DFT results

| Crystal | Space group | System | Method | Atomic volume [Å3/atom] | experimental value |
|---|---|---|---|---|---|
| C7H8Cl2O4 | C2 | at 4 GPa | r2SCAN+D3(BJ)-ATM | 9.3 | C7H8Cl2O4 (C2) at ambient pressure: volume = 11.42 Å³/atom (100 K, diffraction) |
| La2AsN | P4/mmm, #123 | +1.2% axial strain in the [110] direction | r2SCAN meta-GGA | 24.9 | - |
| Pb3Sn2CdTe6 | C2/m | at 1.5 GPa | HSE06 hybrid DFT | 31.6 | - |
| ZrTaSnS6 | Cm | -1% biaxial strain in the (001) plane | r2SCAN+D3(BJ) | 21.6 | - |
| Sn6Cu4AuCo | P-3m1, #164 | - | r2SCAN meta-GGA | 18.9 | - |
| Bi2NiRuHf2 | I-42d, #122 | - | LC-ωPBE | 20.0 | - |
| MgLa2CoC | P4/mmm | at 6 GPa | MACE-MPA-0 (machine-learned potential) | 20.2 | - |
| Mg5CdTe6 | P3m1, #156 | - | HSE06 hybrid DFT | 34.0 | - |
| GeCl3F3Si | C2/m, #12 | at 2 GPa | r2SCAN+rVV10+SOC | 19.9 | - |
| Cd2HgS2Te | Cm | at 1 GPa | r2SCAN meta-GGA | 28.1 | - |
| AlCu9NiRu | P3m1, #156 | - | PET-OMat-S (machine-learned potential) | 12.2 | - |
| FeCaSi2 | Cmcm, #63 | at 2.5 GPa | MACE-MPA-0 (machine-learned potential) | 16.9 | - |